Simulation summary

1. Mg2NiGaO5 (Ima2): PBE+U average volume per atom 10 Å³ per atom
2. Ge2SbAsTe5 (P3m1), (0001) in-plane biaxial strain of +0.75%: HSE06@PBE (remark: doubtful: the step to a band edge, which was taken from another method's bands, may not hold here) theoretical lowest direct bandgap 0.464 eV
3. V3Ti3Al2C4 (vanadium titanium aluminum carbide) (P3m1): WC near-Fermi-level density of states (DOS, window half-width ≈ 0.4 eV) 0.445 states/eV per atom
4. InAlN2 (indium aluminum nitride) (P3m1), (0001) in-plane biaxial strain of -1%: SevenNet-0 (machine-learned potential) elastic strain energy 2.781 meV atom⁻¹, average of the two in-plane principal stresses (tension taken as positive) -3.399 GPa
5. WVO4 (tungsten vanadium oxide) (Cmmm): HSE theoretical electronic band gap 0.0 eV
6. Sc4Ga3BN8 (Pm): PET-OMAD-S (machine-learned potential) average volume per atom 12 Å³ per atom
7. CsCl-type LaHg (Pm-3m), +3% biaxial strain in the (001) plane: PBEsol+SOC average volume per atom 28 Å³ per atom [observed: unstrained LaHg (Pm-3m): volume 28.25 Å³/atom (diffraction)]
8. Ni2AgCu3 intermetallic (Pm): EAM (force field) isotropic shear modulus μ (Hill approximation) 22.87 GPa, polycrystalline Young's modulus (Hill) 63.84 GPa, isotropic Poisson ratio (VRH) 0.396, longitudinal sound velocity v_l (polycrystalline) 3.827 km s⁻¹, S-wave velocity of the polycrystalline material 1.591 km s⁻¹, Θ_D (elastic) 229.5 K
9. TiWSi (titanium tungsten silicide) (P3m1): GGA-PBE near-Fermi-level density of states (DOS, window half-width ≈ 0.2 eV) 0.579 states/eV per atom, average v_F 2.136 10⁵ m/s
10. Cu2BiBr (copper bismuth bromide) (P-6m2): r²SCAN N(E_F) 0.296 states/eV per atom, average v_F 5.926 10⁵ m/s
11. monoclinic barium bismuth oxide (C2/m): r²SCAN (remark: doubtful: it includes the strain energy of another functional's geometry) formation energy per atom -2.0 eV atom⁻¹
12. TiSi3O8 (P3m1): GLLB-SC hole eff. mass (directional harmonic avg.) 1.763 mₑ
13. 2H-CuInO2 (P63/mmc): PET-OMAD-S (machine-learned potential) min. optical phonon freq. at Γ (imag. as negative) 29.55 cm⁻¹
14. MoReP2 (molybdenum rhenium phosphide) (P-3m1): LDA formation energy per atom -0.4 eV atom⁻¹
15. WMo intermetallic (Cmmm), (010) in-plane biaxial strain of -0.75%: GGA-PBE min. optical phonon freq. at Γ (imag. as negative) 146.2 cm⁻¹
16. MgHgS2 (magnesium mercury sulfide) (P-4m2): PET-MAD-S 1.6+D3(BJ) (machine-learned potential) C44 24.06 GPa, isotropic Poisson ratio (VRH) 0.376, longitudinal sound velocity v_l (polycrystalline) 3.997 km s⁻¹, S-wave velocity of the polycrystalline material 1.784 km s⁻¹, Θ_D (elastic) 207.9 K
17. TiBiFe2O6 (titanium bismuth iron oxide) (R3): r²SCAN (remark: not the ground state) near-Fermi-level density of states (DOS, window half-width ≈ 0.2 eV) 0.485 states/eV per atom, DOS spin polarization near E_F -100 %, maximum local spin moment 3.917 Bohr magnetons
18. CaF2-type cobalt disilicide, at 3 GPa: GGA-PBEsol near-Fermi-level density of states (DOS, window half-width ≈ 0.2 eV) 0.333 states/eV per atom, average v_F 7.636 10⁵ m/s
19. B2 YZn (Pm-3m), (111) in-plane biaxial strain of -2%: GGA-PBE min. optical phonon freq. at Γ (imag. as negative) 151.0 cm⁻¹
20. Pb6O (lead oxide) (P-31c): GGA-PBE near-Fermi-level density of states (DOS, window half-width ≈ 0.4 eV) 0.467 states/eV per atom
21. La2BiAl3O9 (lanthanum bismuth aluminum oxide) (P-3m1): GGA-PBE min. optical phonon freq. at Γ (imag. as negative) -115.2 cm⁻¹
22. lonsdaleite elemental silicon, (10-10) in-plane biaxial strain of +1%: GGA-PBE CBM effective mass 0.28 mₑ [observed: unstrained Si (Fd-3m): electron mass 0.26 mₑ (a conductivity mass)]
23. CrMoN2 (chromium molybdenum nitride) (Pmm2), (001) in-plane biaxial strain of -1%: GGA-PBEsol theoretical electronic band gap 0.0 eV
24. Sc2Se2Te (I-4m2): RPBE (remark: doubtful: the cell is unstable against strain in DFT) C44 10.61 GPa, isotropic Poisson ratio (VRH) 0.353, longitudinal sound velocity v_l (polycrystalline) 4.066 km s⁻¹, S-wave velocity of the polycrystalline material 1.936 km s⁻¹, Θ_D (elastic) 207.9 K